Calculated properties

crystal, symmetry, system, method, remark, result, observed
trigonal CoNi3Pd2, P3m1, on the lattice of CoNi3Cu2, HSEsol, -, "near-Fermi-level density of states (DOS, window half-width ≈ 0.2 eV) 0.480 states/eV per atom; near-EF spin polarization -47.39 %; max. atomic spin moment ms 1.972 Bohr magnetons", -
tetragonal ReAlSn, I4mm, -, PET-OMat-S (machine-learned potential), -, bulk elastic modulus 154 GPa, -
cubic VW, Pm-3m, 1 + 1 superlattice, r2SCAN, -, calculated band gap 0.0 eV, -
NbTe4, P4/mcc, -, PBEsol, -, bulk elastic modulus 39 GPa, -
tetragonal ScNbSi, P4/nmm, -, WC, -, "near-Fermi-level density of states (DOS, window half-width ≈ 0.4 eV) 0.788 states/eV per atom", -
tetragonal CaPtN, P4_2/mmc, +4.5% biaxial strain in the (110) plane, r2SCAN, -, lattice strain perpendicular to the (110) planes -4.304 %, -
tetragonal ordered Mg0.4Cd0.6S, I-4m2, -, PET-OMAD-S (machine-learned potential), -, Hill-averaged shear modulus GH 16.84 GPa; Hill Young's modulus EH 46.09 GPa; c11 87.02 GPa; c12 37.28 GPa; c13 51.83 GPa; c33 68.78 GPa, -
tetragonal ordered Cd0.2Zn0.8O, I-4m2, -, r2SCAN, doubtful, hole effective mass (harmonic mean over directions) 0.422 m0, -
orthorhombic InGa6As5Sb2, Imm2, -, r2SCAN, -, V/N 25 Å³/atom, -
rhombohedral SnSe2, R-3m, -, rVV10, -, V/N 28 Å³/atom, SnSe2 (P-3m1): volume 25.73 Å³/atom (diffraction)
Cs2CoS2F, P-3m1, +0.75% uniaxial strain along [0001], r2SCAN, without LO-TO splitting, ω_max(Γ) 334 cm^-1, -
hexagonal CaYPt4In2, P-6m2, -, PBEsol, -, V/N 20 Å³/atom, -